Computed values

Calculations on Ca$_{2}$ZnCd$_{3}$Ga$_{2}$Al$_{2}$ in C2, monoclinic (+2.25% shear deformation between [001] and [010]) with r2SCAN meta-GGA yield a lowest zone-centre optic mode frequency (negative when imaginary) of 53.48 1/cm.

With vdW-DF-cx, we obtain for ZrZnGa in F$\bar{4}$3m, cubic an E$_{form}$ of -0.21 eV per atom.

With DFT-LDA, we obtain for PbSi$_{3}$ in C2/m, monoclinic a V/N of 23.1 Å³ per atom.

Calculations on Co2PtNiAlSi in I212121 (-1% biaxial strain in the (100) plane) with DFT (PBEsol) yield a calculated energy gap of 0.00 eV.

With DFT (PBEsol), we obtain for Ge$_{3}$C in R$\bar{3}$m, rhombohedral ((0001)-plane biaxial strain: +2.4%) a lowest zone-centre optic mode frequency (negative when imaginary) of 51.55 1/cm.

With LAK, we obtain for ThTlInF$_{6}$ in P$\bar{6}$, hexagonal (+3% (0001) biaxial strain, out-of-plane dimension fixed) a calculated energy gap of 2.83 eV.

Calculations on Mg$_{3}$HgO$_{4}$ in P4/nmm, tetragonal with SevenNet-0 (machine-learned potential) yield an E$_{form}$ of -1.96 eV per atom.

Calculations on beta-BeO (at a pressure of 10 GPa) with DFT (PBEsol) yield a V/N of 6.8 Å³ per atom. As measured, BeO (P42/mnm) at ambient pressure has a volume of 6.97 Å³/atom (diffraction).

With HSE06 hybrid DFT, we obtain for Ir$_{3}$In$_{2}$Al in P4/mmm, tetragonal ((001)-plane biaxial strain: +3.6%) a V/N of 15.9 Å³ per atom.

With r2SCAN+rVV10, we obtain for ReNCl$_{4}$ in I4, tetragonal a lattice parameter along the a axis of 8.217 Å, a length of lattice vector c of 4.004 Å, a theoretical density of 4.202 g cm⁻³, a ⟨d$_{NN}$⟩ of 2.082 Å, a minimum first-shell distance around Re of 1.665 Å and a longest Re–X distance (X = first-shell neighbor) of 1.665 Å. Experimentally, it has a = 8.267, c = 4.051 Å (crystal structure determination).

Calculations on AsCl6NaRb2 in Fm-3m with HSEsol yield an onset of the high-absorption region (α ≥ 10/μm) of 4.173 eV, a 589 nm reflectivity of 9.968 %, a RI at 589 nm of 1.923, an imaginary refractive index (589 nm) of 0.000, a RI at 193 nm of 2.263 and an imaginary refractive index (193 nm) of 1.124.

Calculations on Sr$_{2}$H$_{3}$Br in P$\bar{3}$m1, trigonal with PET-OMat-S (machine-learned potential) yield a lowest zone-centre optic mode frequency (negative when imaginary) of 75.90 1/cm.

With r2SCAN meta-GGA, we obtain for NbSbS in Immm, orthorhombic a calculated energy gap of 0.00 eV.

With DFT (PBEsol), we obtain for AlGeO3 in P-31m a conduction-band effective mass of 0.40 m0.

Calculations on In$_{3}$Ga$_{3}$AlSb$_{7}$ in R3m, rhombohedral with DFT (PBEsol) yield a modulus of rigidity (Hill average) of 24.35 GPa, a Hill-averaged Young's modulus of 62.30 GPa, an elastic stiffness constant C$_{11}$ of 82.15 GPa, an elastic stiffness constant C$_{12}$ of 31.14 GPa, an elastic stiffness constant C$_{13}$ of 26.49 GPa and an elastic stiffness constant C$_{33}$ of 91.11 GPa.

With HSE06 hybrid DFT, we obtain for MnZnGe in I4/mmm, tetragonal a net magnetic moment μ of 1.26 μB per atom.

With DFT (PBEsol), we obtain for CdSb$_{2}$ in Pna2$_{1}$, orthorhombic a lowest zone-centre optic mode frequency (negative when imaginary) of 29.43 1/cm.

With DFT (PBEsol), we obtain for IrIn$_{6}$ in P4/mmm, tetragonal ((110)-plane biaxial strain: +1.5%) a strain energy of 0.687 meV atom⁻¹ and an average in-plane stress (tensile positive) of 0.636 GPa.

With r2SCAN meta-GGA, we obtain for NbSi2 in Cmcm (remark: without LO-TO splitting) a highest phonon wavenumber at q = 0 (without LO–TO splitting) of 449 1/cm.

Calculations on Cd4HgSe5 in I-4 with r2SCAN meta-GGA yield a theoretical density of 5.987 g cm⁻³, a ⟨d$_{NN}$⟩ of 2.657 Å, a lattice parameter along the a axis of 9.714 Å, a length of lattice vector c of 6.144 Å and a mean distance between the selenium site and the 4 closest atoms of 2.660 Å.

Calculations on BeMg$_{4}$S$_{3}$Te$_{2}$ in R3m, rhombohedral with SevenNet-l3i5 (machine-learned potential) (remark: without LO-TO splitting) yield a highest phonon wavenumber at q = 0 (without LO–TO splitting) of 431 1/cm.

Calculations on CdZn4S3Te2 in R3m (at 4 GPa) with HSE06 hybrid DFT yield a V/N of 23.1 Å³ per atom.

With DFT (PBEsol), we obtain for Na$_{2}$LaScSeS$_{3}$ in Pm, monoclinic a lowest zone-centre optic mode frequency (negative when imaginary) of 65.82 1/cm, a mean electronic dielectric constant ε$_{∞}$ of 6.062 and a long-wavelength refractive index n$_{∞}$ averaged over polarisation directions of 2.462.

Calculations on YIrZn in Cmcm with BEEF-vdW yield an E$_{form}$ of -0.69 eV per atom.